C54 TiSi2, +0.75% (001) biaxial strain by PBE -> volume 14.3 Å³ per atom [lab value: unstrained TiSi2 (Fddd): volume = 14.14 Å³/atom (diffraction)]
Mn [Im-3m] by PBEsol -> volume 10.4 Å³ per atom [lab value: Mn (I-43m): volume = 12.21 Å³/atom (298 K, diffraction)]
ZnS [P63mc], -2% (0001) biaxial strain by PET-OMat-S (machine-learned potential) -> volume 19.6 Å³ per atom [lab value: unstrained ZnS (16-layer polytype, P63mc): volume = 19.78 Å³/atom (diffraction)]
AuCu2I3 [P3m1], [11-20] axis strained uniaxially by +2.4% by PBEsol -> volume 28.8 Å³ per atom
TiMoN2 [P-6m2] by PBEsol -> volume 9.7 Å³ per atom
Fe3PtNi3 [R3m], -1.2% (0001) biaxial strain by PBE -> volume 12.1 Å³ per atom
ordered Sn0.5Ge0.5O2 [Cmmm], +0.75% (001) biaxial strain by rigid-ion Morse (force field) -> volume 10.7 Å³ per atom
HfZr2O6 [C2] by PBE -> volume 25.3 Å³ per atom
Ca2ZnO3 [P-6m2] by rigid-ion Morse (force field) -> volume 15.2 Å³ per atom
VMnZn6 [P4/mmm] by MACE-MPA-0 (machine-learned potential) -> volume 14.2 Å³ per atom
InAlN2 [P3m1], +1.5% biaxial strain in the (0001) plane by PBEsol -> volume 13.3 Å³ per atom
ordered Ga0.5Al0.5P [Cm] by GFN1-xTB (tight binding) -> volume 21.9 Å³ per atom